B1 yttrium nitride, (110) plane strained biaxially by +0.8% | DFT-PBEsol | lowest optical phonon at the zone centre (negative if imaginary) 158.6 cm⁻¹
Sr2Bi2O2Se3 [C2/m], pressure: 2 GPa | DFT-PBEsol | volume 23.1 Å³ per atom [expt.: Sr2Bi2O2Se3 (P21/c) at ambient pressure: volume 24.33 Å³/atom (295 K, diffraction)]
Hf2OsAl3 [P63/mmc] | DFT-HSE06 | energy of formation -0.65 eV per atom
K2OsO2F4 [C2/m] | DFT-r2SCAN (remark: doubtful) | mean electron mass 5.04 electron masses
AlGa5N5As [P3m1] | MS-PBEl (remark: doubtful: the k-mesh, or the interpolation on it, may be too coarse) | density of states within about 0.4 eV of the Fermi level 0.087 states/eV per atom
Sn7Ge5Pb2 [Cm] | DFT-r2SCAN | density 6.069 g/cm³ | mean distance to the nearest neighbour 2.658 Å | lattice constant a 14.83 Å | lattice constant b 4.446 Å | lattice constant c 13.43 Å | β of the conventional cell 96.18 °
CaRh3Si2 [P6/mmm] | DFT-HSE06 | density of states within about 0.2 eV of the Fermi level 0.239 states/eV per atom | shear modulus (Hill average) 93.89 GPa | Young's modulus (Hill average) 237.2 GPa | elastic constant C11 266.8 GPa | elastic constant C12 75.70 GPa | elastic constant C13 128.1 GPa
Cd2HgZnTe4 [Pm] | DFT-PBEsol | hole mass (harmonic mean over directions) 0.092 m_e